Calculations on InGaSe2 [P-3m1] with PBE+D3(BJ) yield a formation energy of -0.49 eV/atom.
With r2SCAN+rVV10, we obtain for ZrSiO4 [I-4m2] a formation energy of -3.17 eV/atom. Experiment gives ZrSiO4 (zircon, I41/amd) a formation enthalpy of -2033.4 kJ/mol, or -3.5125 eV/atom.
With PET-OMat-S (machine-learned potential), we obtain for Nb3Ru2Al3 [Pmm2] a formation energy of -0.33 eV/atom.
Calculations on CdBi2O6 [P42/mnm] with MACE-MPA-0 (machine-learned potential) yield a formation energy of -1.03 eV/atom.
Calculations on Sn2GeC5 [P3m1] with DFT-PBEsol yield a formation energy of 1.19 eV/atom.
With DFT-PBE, we obtain for cubic Hg4Pt [Im-3m] (remark: doubtful: it includes the strain energy of another functional's geometry) a formation energy of -0.13 eV/atom. In the lab, it shows a formation enthalpy of -82 kJ/mol, or -0.17 eV/atom (quoted).
With PW91, we obtain for Ti3NiSi4 [Pm] (remark: doubtful: it includes the strain energy of another functional's geometry) a formation energy of -0.51 eV/atom.
Calculations on GaP with RPBE+D3 yield a formation energy of -0.44 eV/atom. Experimentally, it has a formation enthalpy of -102 kJ/mol (cubic).
With DFT-r2SCAN, we obtain for trigonal HgSe2Te4Zn5 [P3m1] (remark: doubtful: it includes the strain energy of another functional's geometry) a formation energy of -0.56 eV/atom.
Calculations on Sb3B5N8 [P3m1] with r2SCAN+SOC (remark: doubtful: it includes the strain energy of another functional's geometry) yield a formation energy of 0.16 eV/atom.
With DFT (LDA), we obtain for tetragonal LaO2TeTi [P4/mmm] (remark: doubtful: it includes the strain energy of another functional's geometry) a formation energy of -2.02 eV/atom.
Calculations on SnZnO2 [P4mm] with DFT-r2SCAN (remark: doubtful: it includes the strain energy of another functional's geometry) yield a formation energy of -1.24 eV/atom.
Calculations on orthorhombic Cl4CuFe [Cmmm] with AM05 (remark: doubtful: it relaxed to a cell whose proportions differ from the given one's by over 8%) yield a formation energy of -0.55 eV/atom.
With DFT-PBE, we obtain for rhombohedral O8Si3Sn [R3m] a formation energy of -2.34 eV/atom.
With DFT-PBE, we obtain for trigonal Te4TiZr [P-3m1] (remark: doubtful: it includes the strain energy of another functional's geometry) a formation energy of -0.76 eV/atom.
With MACE-MPA-0 (machine-learned potential), we obtain for tetragonal Ba2O9SrZr3 [P4/mmm] a formation energy of -3.37 eV/atom.
Calculations on cubic SbTi3 [Pm-3n] with PET-OMAD-S (machine-learned potential) yield a formation energy of -0.44 eV/atom.
With optB86b-vdW, we obtain for trigonal AlGe2SbTe5 [P3m1] (remark: doubtful: it includes the strain energy of another functional's geometry) a formation energy of -0.18 eV/atom.
With DFT (LDA), we obtain for hexagonal BFeN2 [P-6m2] (remark: doubtful: it relaxed to a cell whose proportions differ from the given one's by over 8%) a formation energy of -0.38 eV/atom.
Calculations on orthorhombic O6Si2Zr [C222] with SevenNet-l3i5 (machine-learned potential) yield a formation energy of -2.90 eV/atom.
With WC, we obtain for tetragonal BiNaO6Sn2 [P4/mmm] a formation energy of -1.44 eV/atom.
With DFT-PBE, we obtain for NbSiC2 [P3m1] a formation energy of 0.05 eV/atom.
Calculations on trigonal N3Sc2Y [P-3m1] with DFT-PBEsol yield a formation energy of -2.22 eV/atom.
Calculations on rhombohedral NNbSiV [R3m] with PET-OMat-S (machine-learned potential) yield a formation energy of -0.63 eV/atom.
Calculations on Hf3Si3N8 [R-3m] with PET-OMat-S (machine-learned potential) yield a formation energy of -1.08 eV/atom.
With DFT (LDA), we obtain for L10 CoNi (remark: doubtful: it includes the strain energy of another functional's geometry) a formation energy of 0.02 eV/atom.
With DFT-PBE, we obtain for trigonal Mo2N4WZr [P-3m1] a formation energy of -0.62 eV/atom.
Calculations on PtCuAl2 [P-3m1] with DFT-PBEsol yield a formation energy of -0.46 eV/atom.
With PBE+D3, we obtain for rhombohedral AgIn [R-3m] (remark: doubtful: it includes the strain energy of another functional's geometry) a formation energy of -0.02 eV/atom.
Calculations on monoclinic GeHfSiZr [Pm] with DFT-PBEsol yield a formation energy of -0.87 eV/atom.
Calculations on cubic TeZr [Fm-3m] with optB86b-vdW yield a formation energy of -0.53 eV/atom.
Calculations on tetragonal Hg5Se2Te3 [I-4m2] with DFT-PBE (remark: doubtful: it includes the strain energy of another functional's geometry) yield a formation energy of -0.16 eV/atom.